First-principles data

Calculations on CsBiBe₂Br₈ (space group R-3) with r2SCAN+rVV10 yield a mean atomic volume of 30.1 Å^3/atom. With r2SCAN+rVV10, we obtain for BaLaRh2Sb2 (space group P-3m1) a mean atomic volume of 26.8 Å^3/atom. Calculations on Ho₃YIn₄Te₈ (space group R-3m) with r2SCAN+rVV10 yield a mean atomic volume of 32.9 Å^3/atom. With r2SCAN+rVV10, we obtain for C16H14CuIN2S3 (space group P-1) a mean atomic volume of 11.7 Å^3/atom. With r2SCAN, we obtain for ordered Ba₀.₅Sr₁.₅Ag (space group C2/m) a mean atomic volume of 42.4 Å^3/atom. With r2SCAN, we obtain for MgRhCuAu (space group Pmmm) a mean atomic volume of 14.6 Å^3/atom. Calculations on Sc3RhGa5 (space group Amm2) with r2SCAN yield a mean atomic volume of 17.4 Å^3/atom. Calculations on Au2InGa3 (space group P-4m2) with r2SCAN yield a mean atomic volume of 20.2 Å^3/atom. Calculations on CaTiAs2 (space group R-3m) with r2SCAN yield a mean atomic volume of 21.2 Å^3/atom. With r2SCAN+U+rVV10, we obtain for TlAgVI₆ (space group C2) a mean atomic volume of 37.7 Å^3/atom. With r2SCAN+rVV10, we obtain for C₆H₈O₂ (space group C2/m) a mean atomic volume of 7.7 Å^3/atom. Measurements on it find a volume of 7.91 Å³/atom (100 K, diffraction). With r2SCAN+rVV10, we obtain for RbTaOI₄ (space group C2) a mean atomic volume of 33.4 Å^3/atom.